{"compound": "GeNbO6Sc", "space_group": "P42nm, No. 102", "method": "r²SCAN", "remark": "without LO-TO splitting", "top optical phonon [cm⁻¹]": 829}
{"compound": "BiSe2", "space_group": "C2/m, No. 12", "method": "r²SCAN+rVV10", "remark": "without LO-TO splitting", "top optical phonon [cm⁻¹]": 264}
{"compound": "BaCuO8Se2", "space_group": "P-1, No. 2", "method": "r²SCAN", "remark": "without LO-TO splitting", "top optical phonon [cm⁻¹]": 887}
{"compound": "BBa2FN2", "space_group": "Pnma, No. 62", "method": "r²SCAN", "remark": "without LO-TO splitting", "top optical phonon [cm⁻¹]": 1746}
{"compound": "O3-NaO2Sc", "space_group": "R-3m, No. 166", "method": "r²SCAN", "remark": "without LO-TO splitting", "top optical phonon [cm⁻¹]": 542}
{"compound": "α-Co2O7P2", "method": "r²SCAN+U", "remark": "without LO-TO splitting", "top optical phonon [cm⁻¹]": 1226}
{"compound": "CuNb2O9Sr3", "space_group": "C2/m, No. 12", "method": "r²SCAN", "remark": "has imaginary modes; without LO-TO splitting", "top optical phonon [cm⁻¹]": 841}
{"compound": "CoGeNa2O4", "space_group": "Pmn21, No. 31", "method": "r²SCAN+U", "remark": "without LO-TO splitting", "top optical phonon [cm⁻¹]": 768}
{"compound": "S3SbSc", "space_group": "P21/m, No. 11", "method": "r²SCAN+rVV10", "remark": "without LO-TO splitting", "top optical phonon [cm⁻¹]": 331}
{"compound": "α-CdCs2I4", "space_group": "P21/m, No. 11", "method": "r²SCAN+rVV10", "remark": "without LO-TO splitting", "top optical phonon [cm⁻¹]": 160}
{"compound": "orthorhombic LaS2", "method": "r²SCAN", "remark": "without LO-TO splitting", "top optical phonon [cm⁻¹]": 445}
{"compound": "Rb3SSe2", "space_group": "P-62m, No. 189", "method": "r²SCAN+rVV10", "remark": "without LO-TO splitting", "top optical phonon [cm⁻¹]": 474}
{"compound": "CsCl-type OSr", "observed": "OSr (Fm-3m): highest zone-centre phonon = 224 cm⁻¹", "method": "r²SCAN", "remark": "without LO-TO splitting", "top optical phonon [cm⁻¹]": 127}
{"compound": "GaOSbSr", "space_group": "P63mc, No. 186", "method": "r²SCAN", "remark": "without LO-TO splitting", "top optical phonon [cm⁻¹]": 619}
{"compound": "AcBi2K3S6", "space_group": "C2/m, No. 12", "method": "r²SCAN+rVV10", "remark": "without LO-TO splitting", "top optical phonon [cm⁻¹]": 257}
{"compound": "ordered NaInSe1.5S0.5", "space_group": "C2, No. 5", "method": "r²SCAN+rVV10", "remark": "has imaginary modes; without LO-TO splitting", "top optical phonon [cm⁻¹]": 319}
{"compound": "beta-RuP4", "space_group": "P-1", "method": "r²SCAN", "remark": "without LO-TO splitting", "top optical phonon [cm⁻¹]": 529}
{"compound": "MoO8WZr", "space_group": "P3m1, No. 156", "method": "r²SCAN+rVV10", "remark": "without LO-TO splitting", "top optical phonon [cm⁻¹]": 1038}
{"compound": "PRb3S4", "space_group": "Pnma, No. 62", "method": "r²SCAN+rVV10", "remark": "without LO-TO splitting", "top optical phonon [cm⁻¹]": 563}
{"compound": "O2SSr2TeZn2", "space_group": "P3m1, No. 156", "method": "r²SCAN", "remark": "without LO-TO splitting", "top optical phonon [cm⁻¹]": 598}
{"compound": "BaTi(PO4)2", "space_group": "P-3m1", "method": "r²SCAN", "remark": "has imaginary modes; without LO-TO splitting", "top optical phonon [cm⁻¹]": 1200}
{"compound": "FeC6O2N6H8", "space_group": "C2/m, No. 12", "method": "r²SCAN+rVV10", "remark": "has imaginary modes; without LO-TO splitting", "top optical phonon [cm⁻¹]": 3280}
{"compound": "AsEuNaS4", "space_group": "Ama2, No. 40", "method": "PBEsol+U", "remark": "without LO-TO splitting", "top optical phonon [cm⁻¹]": 414}
{"compound": "CaMg2N2", "space_group": "P-3m1", "method": "r²SCAN", "remark": "without LO-TO splitting", "top optical phonon [cm⁻¹]": 517}